Ta3NTe3 (P6_3/m) by r2SCAN → total magnetic moment per atom 0.0 μB/atom
TlLaO2 (Fd-3m) by r2SCAN → total magnetic moment per atom 0.0 μB/atom
Pb2MgF6 (P-3m1) by r2SCAN+rVV10 → enthalpy of formation -3.0 eV/atom
RbNa2Sc(BO3)2 (P-3m1) by BEEF-vdW → atomic volume 15 A^3/atom
Li6BAs3 (R-3c) by r2SCAN+D4 → enthalpy of formation -0.5 eV/atom
Sr2P2Se6 (P21/c) by r2SCAN → total magnetic moment per atom 0.0 μB/atom
KZn(SO4)Cl (P4/n) by r2SCAN → ρ 2.91 g cm⁻³, decomposition energy ΔEd (compound minus competing phases) 13 meV atom⁻¹, atomisation energy per atom 3.99 eV/atom
RbGaSiF6 (F-43m) by r2SCAN+rVV10 → ρ 3.64 g cm⁻³, decomposition energy ΔEd (compound minus competing phases) 70 meV atom⁻¹, atomisation energy per atom 4.60 eV/atom
KLiZnO2 (Pnma), temperature: 300 by Boltzmann equation in r2SCAN → direction-averaged lattice contribution to the thermal conductivity at room temperature from Boltzmann transport theory at the r2SCAN level 2.48 W m-1 K-1, lowest principal lattice thermal conductivity at room temperature from the phonon Boltzmann equation with r2SCAN force constants 1.20 W m-1 K-1, lattice thermal conductivity anisotropy ratio κ_max/κ_min at room temperature (BTE, r2SCAN) 3.37, r2SCAN average phonon linewidth-to-frequency ratio at room temperature 3.9 %, proportion of the phonon thermal conductivity due to interband tunnelling at room temperature in r2SCAN 17 %
Pd2Al3Ge4 (I4/mmm) by PBEsol → enthalpy of formation -0.3 eV/atom
LaAg3Al2 (P6/mmm) by r2SCAN → ρ 7.07 g cm⁻³, decomposition energy ΔEd (compound minus competing phases) 85 meV atom⁻¹, atomisation energy per atom 3.56 eV/atom, D(EF) 0.51 per eV per atom
CsSnCl3 (R3m) by HSE06 → computed direct band gap 1.70 eV [measured: CsSnCl3 (Pm-3m): optical gap 2.83 eV (at room temperature, by diffuse reflectance, on a powder)]
Y2AlSi2 (P4/mbm) by r2SCAN → atomic volume 20 A^3/atom [measured: Y2AlSi2 (Immm): volume 20.17 Å³/atom (diffraction)]
Zn2VN3 (Cmc2_1) by r2SCAN → ρ 5.40 g cm⁻³, decomposition energy ΔEd (compound minus competing phases) -125 meV atom⁻¹, atomisation energy per atom 4.26 eV/atom
Tl2Hg3SeS3 (Cc) by r2SCAN+rVV10 → wavenumber of the lowest optical phonon at the Γ point 20 cm⁻¹, maximum zone-center phonon frequency with LO-TO splitting 349 cm⁻¹
CdSiSe2S (C2/m) by HSE06 → computed VBM–CBM gap 3.1 eV
Cs2ZnF4 (I4/mmm) by r2SCAN → ion-clamped dielectric constant (r²SCAN) 2.43
SbAs3S6 (Pc) by r2SCAN+rVV10 → enthalpy of formation -0.2 eV/atom
La6InGa (P4/mmm) by phonons alone in PBEsol, at 300 K → electron MFP at room temperature 1.2 nm
Hg(SCN)2 (C2/m) by r2SCAN+D4 → enthalpy of formation 0.3 eV/atom [measured: formation enthalpy 48 kcal/mol (thiocyanate, single crystal)]
Na2LiAlF6 (I4_1/acd) by r2SCAN, on the structure from r2SCAN+rVV10, of the electrons alone, at long wavelengths → r2SCAN refractive index 1.348, Δn (r2SCAN) 0.000
K2TeOF4 (Cmcm) by r2SCAN → enthalpy of formation -2.4 eV/atom
YbPdTl (P-62m) by PBEsol, at 300 K with vibrations → PBEsol volume at room temperature including vibrational effects 21.98 A^3/atom [measured: volume 22.35 Å³/atom (diffraction)]
CsSeCN (Pnma) by HSE06 → computed direct band gap 4.93 eV